According to rVV10, ZrSn3SSe7 [P1] has a cell parameter a of 3.897 Å, a b-axis lattice constant of 6.784 Å and a unit-cell parameter c of 12.65 Å.
According to GGA-PBEsol, CrTiAs [P-62m] has a cell parameter a of 6.554 Å and a unit-cell parameter c of 3.292 Å.
When VS2 (P-3m1) is measured, a = 3.29, c = 5.66 Å (octahedral, metal-rich sample). At the r²SCAN+D3(BJ) level, 1T-VS2 [P-3m1] shows a cell parameter a of 3.246 Å and a unit-cell parameter c of 5.701 Å.
According to r2SCAN meta-GGA, Sn on the Al site in AlYGeO5 [Pbam] (substituted fraction x = 1/4) has a cell parameter a of 7.238 Å, a b-axis lattice constant of 8.496 Å, a unit-cell parameter c of 5.733 Å, an average distance from the dopant site to its 6 nearest neighbors of 2.037 Å and a relative change in volume per atom of 4.091 %.
At the HSE06 hybrid DFT level, Bi2ZnO6 [P-31m] shows a cell parameter a of 5.424 Å, a unit-cell parameter c of 4.521 Å, a density ρ of 8.352 g cm⁻³, a mean nearest-neighbour (NN) spacing of 2.106 Å and a closest atom–atom distance of 2.095 Å.
At the r2SCAN meta-GGA level, Ga2In3As4Sb [Cm] shows a cell parameter a of 7.360 Å, a b-axis lattice constant of 4.272 Å, a unit-cell parameter c of 17.65 Å, a density ρ of 5.469 g cm⁻³, a mean nearest-neighbour (NN) spacing of 2.565 Å and an average bond length from As to its 4 closest atoms of 2.581 Å.
According to GGA-PBEsol, Pd substituting for Co in PuCo2 [Fd-3m] (1 in 16) (remark: doubtful) has a cell parameter a of 6.978 Å, an average distance from the dopant site to its 6 nearest neighbors of 2.534 Å and a relative change in volume per atom of 2.473 %.
According to GGA-PBEsol, CaSrSi [P31m] has a cell parameter a of 7.997 Å and a unit-cell parameter c of 4.774 Å.
According to r2SCAN meta-GGA, CuTaGe [Pnma] has a cell parameter a of 6.352 Å, a b-axis lattice constant of 3.712 Å, a unit-cell parameter c of 7.412 Å, a density ρ of 12.05 g cm⁻³, a mean nearest-neighbour (NN) spacing of 2.484 Å and a closest atom–atom distance of 2.385 Å.
According to r2SCAN meta-GGA, Pt on the Ge site in chalcopyrite CdGeAs2 (substituted fraction x = 1/8) has a cell parameter a of 5.995 Å, a unit-cell parameter c of 11.23 Å, an average distance from the dopant site to its 4 nearest neighbors of 2.397 Å and a relative change in volume per atom of -0.132 %.
According to r2SCAN meta-GGA, Cu substituting for Ni in ScNi2Al [Fm-3m] (1 in 16) has a cell parameter a of 6.017 Å, an average distance from the dopant site to its 8 nearest neighbors of 2.626 Å and a relative change in volume per atom of 0.480 %.
At the r2SCAN meta-GGA level, TlCsTeSe2 [C2/m] shows a cell parameter a of 14.87 Å, a b-axis lattice constant of 5.424 Å, a unit-cell parameter c of 11.81 Å, a density ρ of 5.565 g cm⁻³, a mean nearest-neighbour (NN) spacing of 2.959 Å and a ∠(a, c) of the conventional cell of 128.7 degrees.
According to r2SCAN meta-GGA, InPd12Y3 [P4/mmm] has a cell parameter a of 4.085 Å and a unit-cell parameter c of 16.19 Å.
According to HSE06 hybrid DFT, Sr on the K site in TaLa2KO6 [R3] (substituted fraction x = 1/4) (remark: doubtful: the cells may differ in a second way, such as a distortion that only some of them made, so their differences needn't come from the stated change) has a cell parameter a of 5.999 Å, a unit-cell parameter c of 14.62 Å and a relative change in volume per atom of -1.600 %.
At the r2SCAN meta-GGA level, Ge on the Al site in AlMnYS4 [Imma] (substituted fraction x = 1/4) (remark: not the ground state) shows a cell parameter a of 7.485 Å, a b-axis lattice constant of 7.599 Å, a unit-cell parameter c of 10.61 Å, an average distance from the dopant site to its 4 nearest neighbors of 2.390 Å and a relative change in volume per atom of 0.795 %.
At the r2SCAN meta-GGA level, Cd on the Hg site (site 5 of 5) in Hg5SeTe4 [Cm] (substituted fraction x = 1/15) shows a cell parameter a of 7.956 Å, a b-axis lattice constant of 4.594 Å, a unit-cell parameter c of 18.94 Å, an average distance from the dopant site to its 4 nearest neighbors of 2.829 Å and a relative change in volume per atom of -0.043 %.
At the r2SCAN meta-GGA level, B on the C site in TiZrCSe [P6_3mc] (substituted fraction x = 1/8) shows a cell parameter a of 3.389 Å, a unit-cell parameter c of 12.13 Å, an average distance from the dopant site to its 6 nearest neighbors of 2.308 Å and a relative change in volume per atom of 0.708 %.
According to r2SCAN meta-GGA, Ge substituting for As in InGa3As2Sb2 [Cmm2] (25% Ge) has a cell parameter a of 8.468 Å, a b-axis lattice constant of 8.517 Å, a unit-cell parameter c of 6.023 Å, an average distance from the dopant site to its 4 nearest neighbors of 2.497 Å and a relative change in volume per atom of -0.162 %.
According to r2SCAN meta-GGA, Co2Fe3 [P4/mmm] has a cell parameter a of 2.835 Å, a unit-cell parameter c of 14.25 Å, a density ρ of 8.278 g cm⁻³, a mean nearest-neighbour (NN) spacing of 2.454 Å and a closest atom–atom distance of 2.445 Å.
As measured, SiAs2 (Pbam) has a = 10.37, b = 14.53, c = 3.64 Å (on the paper's own axes). At the r²SCAN+D3(BJ) level, orthorhombic SiAs2 [Pbam] shows a cell parameter a of 10.13 Å, a b-axis lattice constant of 14.95 Å and a unit-cell parameter c of 3.651 Å.
According to GGA-PBEsol, Sn2Pb2SeTe3 [P1] has a cell parameter a of 4.440 Å, a b-axis lattice constant of 7.677 Å and a unit-cell parameter c of 7.707 Å.
According to HSE06 hybrid DFT, Se substituting for O (site 1 of 3) in titanite-type CaGe2O5 [C2/c] (1 in 20) has a cell parameter a of 6.728 Å, a b-axis lattice constant of 8.926 Å, a unit-cell parameter c of 7.164 Å, an average distance from the dopant site to its 2 nearest neighbors of 2.373 Å and a relative change in volume per atom of 6.525 %.
At the r2SCAN meta-GGA level, Rh substituting for Fe (site 2 of 2) in FeSi2 [Cmce] (1 in 8) shows a cell parameter a of 9.924 Å, a b-axis lattice constant of 7.752 Å, a unit-cell parameter c of 7.811 Å, an average distance from the dopant site to its 8 nearest neighbors of 2.457 Å and a relative change in volume per atom of 2.471 %.
According to r2SCAN meta-GGA, Ta on the Pb site in β-PbO2 (substituted fraction x = 1/8) has a cell parameter a of 4.975 Å, a unit-cell parameter c of 3.403 Å, an average distance from the dopant site to its 6 nearest neighbors of 2.013 Å and a relative change in volume per atom of -1.029 %.